| crystal | symmetry | case | theory | remark | result | experiment |
|---|---|---|---|---|---|---|
| BaTaCoO6 | P312, #149 | - | GGA-PBEsol | - | C44 31.87 GPa; highest spin magnetic moment among all atomic sites 1.231 Bohr magnetons; Poisson's ratio (Voigt–Reuss–Hill average) 0.341; speed of sound (longitudinal, polycrystalline) 4.880 km s⁻¹; speed of sound (shear waves, polycrystal) 2.397 km s⁻¹; ΘD (elastic) 330.3 K | - |
| Ag3LaAs2 | P-3m1, #164 | - | PET-MAD-S 1.6 (machine-learned potential) | - | bulk elastic modulus 75 GPa | - |
| Ga2S3 | I41md | +2% uniaxial strain along [001] | r²SCAN | - | calculated band gap 3.02 eV | unstrained Ga2S3 (Cc): band gap 3.4 eV |
| Mg3LiAg2 | P4/mmm, #123 | - | r²SCAN | - | DOS within ~0.2 eV of EF 0.302 states/eV per atom | - |
| CaLa2ZrO6 | R-3 | - | AM05 | - | calculated band gap 4.31 eV | - |
| Ni9InSn2 | P-6m2 | - | PET-OMat-S (machine-learned potential) | - | frequency of the lowest Γ-point optical mode (negative values denote imaginary frequencies) 41.05 cm-1 | - |
| ZrVCu2Pb4 | P4mm, #99 | - | GGA-PBEsol | without LO-TO splitting | maximum zone-center phonon frequency (no LO-TO splitting) 166 cm-1 | - |
| MoSbF6 | R-3, #148 | - | PBEsol+DMFT | - | largest screened d-shell local moment in the paramagnetic phase 2.884 Bohr magnetons; largest instantaneous d-shell moment m_inst 2.975 Bohr magnetons | - |
| W2Si3Ge | Amm2, #38 | +1.2% uniaxial deformation along [100] | r²SCAN | - | distance from germanium to the furthest atom in its first coordination sphere 2.685 Å; mean ε_trans -0.156 % | - |
| CrNiCo4Al2 | R-3m | - | r²SCAN+rVV10 | - | total magnetic moment per atom 0.76 Bohr magnetons per atom | - |
| InScZnO4 | R3m, #160 | - | DFT-LDA | - | ΔEf -2.45 eV atom⁻¹ | - |
| C32H22O2 | P21/c, #14 | - | SCC-DFTB+LJ (tight binding) | doubtful | hole effective mass (harmonic mean over directions) 7.220 m0 | - |
| CsCl-type TiCo | - | - | WC | - | total magnetic moment per atom 0.40 Bohr magnetons per atom | - |
| NbCu7 | Fm-3m, #225 | - | HISS | doubtful | speed of sound (longitudinal, polycrystalline) 4.596 km s⁻¹; speed of sound (shear waves, polycrystal) 2.253 km s⁻¹; ΘD (elastic) 319.1 K | - |
| L12 LaSn3 | Pm-3m | - | r²SCAN | - | average electron speed at the Fermi level 6.593 10⁵ m/s | - |
| Bi2O3 | P-421c | +0.5% uniaxial strain along [110] | GGA-PBEsol | - | energy difference ΔE with respect to the unstrained lattice -0.006 meV/atom; tension-positive uniaxial stress 0.299 GPa | - |
| monoclinic Ba2BiTaO6 | - | -1.5% uniaxial deformation along [010] | GLLB-SC | - | electron band mass 0.58 m0 | - |
| Pt3CoCu6Al2 | Cm, #8 | - | r²SCAN | - | ρ 11.61 g/cm3; ⟨dNN⟩ 2.548 Å; a-axis length 13.33 Å; unit-cell parameter b 3.745 Å; lattice constant c 7.352 Å; lattice parameter β (conventional cell) 122.7 deg | - |
| MgZnSiO4 | Cm | - | MACE-MPA-0+D3(BJ) (machine-learned potential) | - | ΔEf -2.39 eV atom⁻¹ | - |
| HgIn4Bi4Te | R3m, #160 | - | MACE-MPA-0 (machine-learned potential) | without LO-TO splitting | maximum zone-center phonon frequency (no LO-TO splitting) 142 cm-1 | - |
| cadmium titanium oxide | I4/mcm, #140 | - | DD-r²SCANH | - | calculated minimum vertical band gap 3.381 eV | CdTiO3 (Pnma): band gap 2.8 eV (powder, diffuse reflectance) |
| Mg2In2Se3Te2 | P-3m1, #164 | - | PET-OMat-S+D3(BJ) (machine-learned potential) | - | ΔEf -0.73 eV atom⁻¹ | - |
| GdPd2Ga3 | P6/mmm, #191 | lattice parameters set to GdPd2Al3 values | HSE | - | DOS within ~0.2 eV of EF 0.337 states/eV per atom; spin polarization near the Fermi level -4.50 %; highest spin magnetic moment among all atomic sites 7.133 Bohr magnetons | - |
| Mn2Fe5Co | Imm2, #44 | - | GGA-PBEsol | - | volume per atom 9.9 Å3/atom | - |